DFT results

Q: What does PET-OMat-S (machine-learned potential) give for CoPtRhCuAl$_8$ [Cmmm, No. 65]?
A: The formation enthalpy is -0.44 eV/atom.

Q: What does GGA-PBE give for Mg$_2$VBr$_6$ [P$\bar{3}$1m, No. 162]?
A: The maximum atom-resolved spin moment is 2.515 μB.

Q: What does GGA-PBEsol give for the (010) surface of Ga4AlAs5 [Cm] (4.0 Å film)?
A: The ionization energy is 5.28 eV.

Experimentally, AlTaO4 (C2/m) has a volume of 11.73 Å³/atom (diffraction).
Q: What does SevenNet-l3i5 (machine-learned potential) give for AlTaO4 [Cmc21]?
A: The cell volume per atom is 12.2 Å^3/atom.

Q: What does MACE-MPA-0 (machine-learned potential) give for bismuth on the tellurium site (site 2 of 2) in Ba$_2$GeSe$_2$Te$_2$ [P2$_1$/m, No. 11] (on 1 of 8 sublattice sites)?
A: The substitutional energy is 1.42 eV.

Q: What does SevenNet-l3i5 (machine-learned potential) give for Mg substituting for Ca in CaCH2O3Cl [C2/m] (1 in 4)?
A: The substitutional energy is 2.06 eV.

Task: estimate the HSE06@PBE result for ordered Mg$_{0.25}$Zn$_{0.5}$Cd$_{0.25}$O [Pm, No. 6].
Answer: calculated E$_{gap}$ 2.41 eV

Q: What does LDA give for gallium on the germanium site (site 1 of 4) in CoPd$_2$NiGe$_4$ [Pm, No. 6] (Ga doping level: 25%)?
A: The DOS near E$_F$ (about ±0.4 eV) is 0.374 states/eV per atom.

Q: What does GGA-PBE give for a (11$\bar{2}$0)-oriented surface of CoNiSi$_4$ [R$\bar{3}$m, No. 166] (7.5 Å thick film)?
A: The vacuum work function is 4.97 eV.

Task: estimate the SCAN result for indium on the magnesium site (site 2 of 2) in kotoite-type Mg$_3$B$_2$O$_6$ (on 1 of 12 sublattice sites) (remark: doubtful: it includes the strain energy of another functional's geometry).
Answer: substitutional energy 5.86 eV

Q: What does GGA-PBEsol give for HfMoN$_2$ [P$\bar{6}$m2, No. 187]?
A: The formation enthalpy is -1.06 eV/atom.

Q: What does GGA-PBE give for a (11$\bar{2}$0)-oriented surface of ZrWN$_2$ [P$\bar{6}$m2, No. 187] (3.6 Å thick film) (remark: doubtful: it includes the strain energy of another functional's geometry)?
A: The surface energy per unit area is 1.35 J m⁻².

Task: estimate the SevenNet-0 (machine-learned potential) result for ordered Mg$_{0.5}$Zn$_{0.5}$O [P3m1, No. 156].
Answer: elastic stiffness coefficient c$_{44}$ 43.09 GPa, ν$_{VRH}$ 0.341, longitudinal sound speed in the polycrystalline material 6.667 km s⁻¹, polycrystalline transverse sound velocity 3.275 km s⁻¹ and Debye temperature derived from elastic moduli 474.2 K

In the lab, Ag (Fm-3m) shows a mean surface energy of 1.14 J/m² (crystal-vapor).
Q: What does SCC-DFTB (tight binding) give for a (0001)-oriented surface of 4H-Ag (16.4 Å thick film)?
A: The surface energy per unit area is 1.07 J m⁻².

Q: What does r²SCAN give for carbon on the boron site (site 2 of 3) in MoB$_2$ [P6$_3$/mmc, No. 194] (C doping level: 3.12%)?
A: The length of lattice vector a is 3.004 Å, the c is 13.96 Å, the mean distance between the dopant and its 3 nearest neighbours is 1.687 Å and the atomic volume change ΔΩ/Ω$_0$ is -0.304 %.

Task: estimate the r2SCAN+SOC result for a (10$\bar{1}$0)-oriented surface of Zr$_2$NbC$_2$N [P$\bar{3}$m1, No. 164] (8.4 Å thick film).
Answer: DOS near E$_F$ (about ±0.2 eV) 0.439 states/eV per atom

Task: estimate the PET-OMAD-S (machine-learned potential) result for a neutral N interstitial in AlB2-type NbB2 [P6/mmm] (24-atom cell, Nb-rich).
Answer: defect formation energy 4.15 eV

Task: estimate the GGA-PBE result for mercury on the platinum site in PtAsCu$_6$ [Fm$\bar{3}$m, No. 225] (on 1 of 4 sublattice sites).
Answer: DOS near E$_F$ (about ±0.4 eV) 0.375 states/eV per atom

Q: What does GGA-PBEsol give for magnesium on the lithium site in Li$_3$Ag [P6$_3$/mmc, No. 194] (on 1 of 18 sublattice sites)?
A: The substitutional energy is -0.19 eV.

Task: estimate the GGA-PBEsol result for SnGe$_3$Si$_8$ [P1, No. 1].
Answer: formation enthalpy 0.04 eV/atom

Q: What does PBEsol0 give for the (010) surface of Ag3In2BiO6 [C2/m] (10.2 Å film)?
A: The ionization energy is 6.05 eV.

Task: estimate the GGA-PBEsol result for ordered Ga$_{0.75}$Al$_{0.25}$As$_{0.5}$P$_{0.25}$Sb$_{0.25}$ [Pm, No. 6].
Answer: average nearest-neighbor distance around As (CN = 4) 2.462 Å and average nearest-neighbor distance around P (CN = 4) 2.399 Å

Q: What does RPBE give for a (11$\bar{2}$0)-oriented surface of CdSnAs$_2$ [R$\bar{3}$m, No. 166] (6.0 Å thick film)?
A: The DOS near E$_F$ (about ±0.2 eV) is 0.738 states/eV per atom.

Q: What does GGA-PBEsol give for barium on the strontium site in fluorite-type SrF$_2$ (on 1 of 8 sublattice sites)?
A: The substitutional energy is 0.48 eV.

Task: estimate the GGA-PBE result for C substituting for N in Ge3N4 [I-43d] (1 in 16).
Answer: net spin magnetisation per cell 0.999 μB and maximum atom-resolved spin moment 0.368 μB

Task: estimate the r2SCAN+D3(BJ) result for an isolated sheet of SnSTe [P3m1, No. 156] (N = 5 layers).
Answer: DOS near E$_F$ (about ±0.2 eV) 0.233 states/eV per atom

Task: estimate the PBE+U result for ordered Ba$_{0.5}$Sr$_{0.5}$Zr$_{0.5}$Ti$_{0.5}$O$_3$ [F$\bar{4}$3m, No. 216].
Answer: cell volume per atom 13.7 Å^3/atom

Task: estimate the GGA-PBEsol result for a (010)-oriented surface of ordered ZnS$_{0.75}$Se$_{0.25}$ [Cm, No. 8] (7.7 Å thick film).
Answer: average nearest-neighbour interatomic distance 2.283 Å, film thickness (nucleus to nucleus) 6.407 Å and shortest interatomic distance 2.233 Å

Task: estimate the SevenNet-0+D3(BJ) (machine-learned potential) result for ordered Sc$_{0.8}$In$_{0.2}$N [Immm, No. 71].
Answer: minimum optical phonon frequency ω$_{min}$ at the Γ point (imaginary modes negative) 126.1 cm^-1

Q: What does GGA-PBE give for auricupride (Cu$_3$Au) (remark: doubtful)?
A: The average electron speed at the Fermi level is 8.534 10⁵ m/s.

Q: What does GGA-PBE give for a (110)-oriented surface of MoNiSi [F$\bar{4}$3m, No. 216] (9.9 Å thick film)?
A: The magnetization M is 0.31 μB/atom.

Task: estimate the GGA-PBEsol result for a (10$\bar{1}$0)-oriented surface of AuCuSn$_2$ [P$\bar{3}$m1, No. 164] (14.7 Å thick film).
Answer: surface energy per unit area 0.82 J m⁻²